Simulation summary

compound; space group; functional; result; experiment
K2Zr11NbTe8; Pmma; r2SCAN; magnetic moment 0.0 μB/atom; -
InTiSBr5; P-1; HSE06; computed band gap 2.6 eV; -
ScZr3(100) surface; I4/mmm; PBE; work function 3.6 eV; -
LuScN2(10-14) surface; R-3m; r2SCAN; ionization potential 3.4 eV; -
ZnAl2S4; Fd-3m; r2SCAN+rVV10; formation energy -1.2 eV/atom; -
CsPt2Sn2; I4/mmm; PBE; computed band gap 0.0 eV; -
AcPdN; P42/mmc; r2SCAN; "density 9.69 g/cm³; energy above competing phases 137 meV/atom; cohesive energy 5.02 eV/atom; states at Fermi level 0.12 per eV per atom"; -
NaMgSb; P4/nmm; r2SCAN+rVV10; "density 3.46 g/cm³; energy above competing phases -121 meV/atom; cohesive energy 2.56 eV/atom"; -
Ga3InSb4 strained by +0.9% and capped with AlSb, cation layer first; -; PBEsol; size of the barrier's strain 1.81 %; -
RbPb2Br5; I4/mcm; r2SCAN+rVV10; computed band gap 3.4 eV; optical gap 3.47 eV (polarized optical absorption edge)
ZnCl2; I-42d; HSE06; computed least direct gap 5.49 eV; -
scheelite-type KTcO4; -; r2SCAN; "density 3.31 g/cm³; energy above competing phases -157 meV/atom; cohesive energy 4.93 eV/atom"; -